DFT results

## trigonal MnSnN2 (P3m1), ε_biax = +1.5% in the (0001) plane
rev-vdW-DF2 results
magnetic moment: 0.62 μB/atom

## PtFe2 (P-3m1)
GGA-PBEsol results
magnetic moment: 1.97 μB/atom

## L10 NiFe, under 15 GPa pressure
GGA-PBE results
magnetic moment: 1.50 μB/atom
expt.: Fe0.5Ni0.5 (alloy, Fm-3m) at ambient pressure: saturation moment per atom = 1.65 μB (magnetisation)

## Na2FeS2O8 (C2/c)
PBE+U results
magnetic moment: 0.00 μB/atom

## tetragonal Sr2HfRuO6 (I4/m)
SCAN results
magnetic moment: 0.20 μB/atom

## NiCdO4 (Amm2), at 15 GPa
vdW-DF-C09 results
magnetic moment: 0.00 μB/atom

## hexagonal Mn5Ge3 (P63/mcm)
WC results
magnetic moment: 1.70 μB/atom
expt.: saturation moment per atom = 1.56 μB (D8_8, 0 K)

## orthorhombic ordered Hf0.25Zr0.5Ti0.25Se2 (Pmm2)
AM05 results
magnetic moment: 0.04 μB/atom

## CuCo2O4 (Fd-3m)
PBE+U results
remark: doubtful: the cells may be in different spin or electronic states, so their differences needn't come from the stated change
magnetic moment: 0.79 μB/atom

## trigonal Cs2FeCoF6 (P-3m1)
r²SCAN results
magnetic moment: 0.70 μB/atom

## orthorhombic ordered Hf0.5Ti0.5VS4 (Cmm2)
GGA-PBE results
magnetic moment: 0.16 μB/atom

## B2 NiMn, -1.5% uniaxial strain parallel to [111]
revPBE results
magnetic moment: 2.23 μB/atom

## 1T-CrSe2, +3% uniaxial strain parallel to [11-20]
GGA-PBEsol results
magnetic moment: 0.75 μB/atom

## hexagonal Fe3TlSe3 (P63/m), FM
GGA-PBE results
magnetic moment: 0.87 μB/atom

## orthorhombic MnFeCo2Ni4 (Pmm2)
optB86b-vdW results
magnetic moment: 1.35 μB/atom

## NiCl2, freestanding sheet, cell parameters taken from ZnCl2
HSE results
magnetic moment: 0.67 μB/atom